Simulation summary

Q: What does PET-OMAD-S (machine-learned potential) give for Al1 Ru1 Y1 (space group No. 189)?
A: The mean atomic volume is 18 Å^3/atom.

Q: What does HSE06 give for Ag2Cu (space group I4/mmm)?
A: The mean atomic volume is 16 Å^3/atom.

Q: What does r²SCAN+SOC give for Li1 Ta2 (space group No. 11) (at 20 GPa)?
A: The mean atomic volume is 15 Å^3/atom.

Q: What does PET-OMAD-S (machine-learned potential) give for Mg4 S2 Se1 Te1 (space group No. 8)?
A: The mean atomic volume is 20 Å^3/atom.

Task: estimate the optB88-vdW result for K1 Rb1 Sb2 Sr2 (space group No. 99).
Answer: mean atomic volume 44 Å^3/atom

Q: What does GAM give for Al1 Au4 (space group No. 65)?
A: The mean atomic volume is 19 Å^3/atom.
Experiment gives Al1 Au4 (P213) a volume of 16.59 Å³/atom (diffraction).

Q: What does r2SCAN give for Au1 Bi1 O6 Sr2 (space group No. 12) (+1.6% (010) biaxial strain)?
A: The mean atomic volume is 15 Å^3/atom.

Task: estimate the r2SCAN result for La2CuAuZn4Ge2 (space group Amm2).
Answer: mean atomic volume 19 Å^3/atom

Task: estimate the r2SCAN result for zirconium monogermanide (space group No. 63).
Answer: mean atomic volume 19 Å^3/atom

Q: What does LDA give for Bi4Sb2S3 (space group P-3m1)?
A: The mean atomic volume is 27 Å^3/atom.

Task: estimate the PET-MAD-S 1.6 (machine-learned potential) result for Cd3 Mg1 S3 Te1 (space group No. 8).
Answer: mean atomic volume 27 Å^3/atom

Task: estimate the PBEsol result for BaMgAl (space group I4/mmm).
Answer: mean atomic volume 31 Å^3/atom

Q: What does PBEsol give for C1 Fe2 Ni1 Zn1 (space group No. 123)?
A: The mean atomic volume is 10 Å^3/atom.

Q: What does PET-OMat-S (machine-learned potential) give for Al3 Rh1 S6 (space group No. 148) (-0.8% strain applied along the [0001] axis)?
A: The mean atomic volume is 18 Å^3/atom.

Q: What does PET-OMAD-S (machine-learned potential) give for In1 O2 Ti4 Zn1 (space group No. 187) (-2.4% (10$\bar{1}$0) biaxial strain)?
A: The mean atomic volume is 13 Å^3/atom.

Q: What does PBEsol give for HfV3CN2 (space group Imm2)?
A: The mean atomic volume is 11 Å^3/atom.